1. monoclinic Mo2WSe3Te3 (#8), 2D form, 1L: PET-OMat-S+D3(BJ) (machine-learned potential) heat of formation -0.30 eV/atom
2. tetragonal GaZnTi2 (#123), neutral antisite Ga on the Ti sublattice, relative to the pure elements, supercell of 32 atoms: PBEsol formation energy E_f 0.30 eV
3. SnTaNbO6 (Cm), (010) surface, 3.8 Å film: HSE06 valence band maximum below the vacuum level 7.05 eV
4. CuSO4, Cl substituting for O (1-fold site) in a sheet, sublattice concentration 1/16: SOGGA (remark: not the ground state; doubtful) work function φ 6.39 eV
5. monoclinic Au2Ca3Sr4 (#12), neutral N at an interstitial site, 27-atom supercell: r2SCAN+SOC electronic density of states near the Fermi level (within about 0.4 eV) 0.800 states/eV per atom
6. monoclinic AlCoCl6 (#5): HISS calculated VBM–CBM gap 4.08 eV
7. rock salt YS(001) surface, film thickness 13.6 Å: mBEEF electronic density of states near the Fermi level (within about 0.2 eV) 0.388 states/eV per atom
8. eta-Sn4Au (#68): r2SCAN lattice parameter along the a axis 6.492 Å, lattice constant b 12.04 Å, cell parameter along the c axis 6.536 Å, crystallographic density Dx 8.737 g/cm3, mean distance to the closest neighbouring atom 2.892 Å, shortest interatomic distance 2.892 Å; vs measured: a = 6.516 Å (298 K, Bond X-ray diffractometry, on the paper's own axes); Sn4Au (Aea2): density = 8.931 g/cm³ (297.8 K, specific gravity of alloy at this composition)
9. TaRu3Al2 (P4/mmm), (110) surface, 4.3 Å film: PBEsol calculated VBM–CBM gap 0.00 eV
10. orthorhombic AgScSrTe2Se (#36): r2SCAN average electron effective mass 0.77 m0
11. rhombohedral CuCo4Ti3 (#166), Fe substituting for Co (next to 6 Co, 3 Cu and 5 Ti), sublattice concentration 1/16: r2SCAN electronic density of states near the Fermi level (within about 0.4 eV) 0.676 states/eV per atom
12. orthorhombic Ga2GeO (#43): r2SCAN (remark: doubtful: a label or description may not fit the structure that was computed) lattice parameter along the a axis 7.170 Å, lattice constant b 7.165 Å
13. tetragonal Ag2BaSb2(110) surface (#129), film thickness 7.2 Å: r2SCAN+SOC work function φ 4.07 eV
14. ZrTi2Pt9 (P4/mmm), neutral Pt vacancy (site 4 of 4), 24-atom cell: TM (remark: doubtful: the average over energy may be far from the value at the Fermi level itself, and can even change the other way) electronic density of states near the Fermi level (within about 0.4 eV) 0.561 states/eV per atom
15. rhombohedral BaSb2Al2O7 (#155): HSE06+BSE Eb (lowest direct exciton) 0.816 eV, optical gap (lowest bright exciton) 3.840 eV, 589 nm refractive index with excitonic contributions included 2.011
16. trigonal Ga4Zn7Ag (#164): PBEsol electronic density of states near the Fermi level (within about 0.4 eV) 0.273 states/eV per atom
17. tetragonal GaRhLa(100) surface (#129), film thickness 6.4 Å: r2SCAN+D3(BJ)+SOC electronic density of states near the Fermi level (within about 0.2 eV) 0.687 states/eV per atom
18. CuNbO3 (P-1), (010) surface, 13.5 Å film: r2SCAN+D3(BJ)-ATM conduction band minimum below the vacuum level 4.11 eV
19. monoclinic Al2Sr3Ge4 (#12), Zn substituting for Al, sublattice concentration 1/6: WC (remark: doubtful: it includes the strain energy of another functional's geometry) substitutional energy 0.22 eV
20. trigonal Mo2Ti2SeTe7 (#156): HISS electronic density of states near the Fermi level (within about 0.4 eV) 0.088 states/eV per atom
21. PdGa4Al (I4/mcm): PET-OMat-S (machine-learned potential) second-order elastic constant C44 23.45 GPa, Poisson's ratio νH in the Hill approximation 0.303
22. orthorhombic Pd4PtNb (#65): HSE06 (remark: doubtful: it includes the strain energy of another functional's geometry) heat of formation -0.51 eV/atom
23. tetragonal InAs (#136), neutral native In interstitial, 32-atom supercell, In-rich conditions: PBEsol (remark: doubtful) formation energy E_f 1.10 eV
24. V2Cu3O8, (001) thin film, ~12 Å thick: optPBE-vdW magnetic moment 0.08 μ_B/atom
25. cubic Zn2AgPd (#225), Pt substituting for Pd, sublattice concentration 1/8: PBEsol substitutional energy -0.05 eV
26. tetragonal Zn2MgTe3(100) surface (#119), film thickness 4.4 Å: LDA conduction band minimum below the vacuum level 3.39 eV
27. tetragonal GeS2 (#122): PBEsol+D3(BJ) calculated maximum gap around the Fermi energy 2.559 eV, calculated HOMO-LUMO gap 2.559 eV; vs measured: GeS2 (amorphous): optical gap = 3.15 eV
28. tetragonal FeLaSi3 (#107), neutral Fe monovacancy, relative to the pure elements, supercell of 25 atoms: HSE06 (remark: doubtful: it includes the strain energy of another functional's geometry) formation energy E_f 0.55 eV
29. tetragonal Ni3Ti(100) surface (#139), film thickness 7.1 Å: r2SCAN mean distance to the closest neighbouring atom 2.456 Å, distance between the top and bottom atomic planes of the slab 5.303 Å, shortest interatomic distance 2.439 Å
30. tetragonal ZnAu3Y4(110) surface (#123), film thickness 5.0 Å: HSE06 calculated VBM–CBM gap 0.00 eV
31. trigonal SnGaBaH(11-20) surface (#156), film thickness 9.0 Å: HSE06 calculated VBM–CBM gap 0.83 eV
32. CsCl-type RuTi: PBEsol lattice parameter along the a axis 3.046 Å; vs measured: a = 3.067 Å (B2)